Calculated properties

When Lu incorporated on the Sc sublattice (Lu_{Sc}) (next to 1 In, 12 Ni and 3 Sc) in Sc3Ni8In (P3m1, trigonal) (16.7% Lu-doped) is calculated with r2SCAN, the average DOS within approximately ±0.4 eV of the Fermi level is 0.804 states/eV per atom.
When the (010) surface of Mg2La3Au3Sn (Amm2) (19.6 Å film) is calculated with HSE06, the calculated band gap is 0.0 eV.
We ran r2SCAN on a (100)-oriented YbFe4Ge2 surface (P42/mnm, tetragonal) (10.6 Å thick) (remark: 4f moments left out) and found that its magnetic moment is 1.2 μB per atom.
When CrSi (chromium monosilicide) (P4/nmm, tetragonal) is calculated with PBEsol, the cell volume per atom is 12 Å3/atom. In experiments on CrSi (P213), the volume is 12.33 Å³/atom (diffraction).
When Mg12Zn2In3Ga (P-6, hexagonal) is calculated with SevenNet-0 (machine-learned potential), the bulk modulus K is 41 GPa.
We ran LDA on an ultrathin sheet of stage-2 LiC12 (3 ML) (remark: doubtful) and found that its E_vac − EF is 3.6 eV.
When a (100)-oriented La2Pt2Au surface (P4/mbm, tetragonal) (11.5 Å thick) is calculated with r2SCAN, the surface energy is 1.2 J/m2.
We ran HSEsol on Li2PdBr6 (P-31m, trigonal) and found that its calculated minimum direct band gap is 2.278 eV.
When chalcopyrite silver gallium diselenide (I-42d, tetragonal) is calculated with PBEsol, the G_VRH is 18.55 GPa, the E_VRH is 50.50 GPa, the single-crystal elastic constant C11 is 79.06 GPa, the single-crystal elastic constant C12 is 53.80 GPa, the single-crystal elastic constant C13 is 52.13 GPa and the single-crystal elastic constant C33 is 70.97 GPa. Experiment gives AgGaSe2 (I-42d) a C11 of 80.1 GPa (inelastic neutron scattering), a C12 of 51.6 GPa (inelastic neutron scattering), a C13 of 52.6 GPa (inelastic neutron scattering) and a C33 of 70.7 GPa (inelastic neutron scattering).
When Br substituting for Se (site 1 of 3) in La3CuSnSe7 (P63) (1 in 14) is calculated with LDA (remark: doubtful: the moment doesn't fit the electron count, so bands are partly filled on this k-mesh), the cell spin magnetic moment is 0.667 μB and the largest on-site spin moment is 0.217 μB.
We ran HSE12s on the (110) surface plane of HfZrO4 (hafnium zirconate) (I41/amd, tetragonal) (5.3 Å thick) and found that its CBM depth below vacuum is 1.5 eV.
When CrWN2 (R3m, rhombohedral) is calculated with vdW-DF-cx (remark: not the ground state), the magnetic moment is 0.6 μB per atom.